Rb4Ge(P2S6)2 (C2/c): theory against experiment

Volume
- calculated, r2SCAN+D4: 27.38 Å³/atom
- calculated, DFT-PBE: 30.72 Å³/atom
- calculated, DFT (LDA): 24.7 Å³/atom
- calculated, PBE0: 30.09 Å³/atom
- calculated, vdW-DF3-opt2: 26.29 Å³/atom
- calculated, r2SCAN+D3: 26.9 Å³/atom
- calculated, B3LYP: 32.77 Å³/atom
- calculated, revTPSS: 29.79 Å³/atom
- calculated, DFT-PBEsol: 27.35 Å³/atom
- calculated, MS2: 28.84 Å³/atom
- calculated, BLYP: 34.49 Å³/atom
- calculated, DFT-r2SCAN: 28.5 Å³/atom
- calculated, DFT-HSE06: 30.13 Å³/atom
- calculated, LAK: 27.92 Å³/atom
- experiment: 27.35 Å³/atom (293 K, diffraction)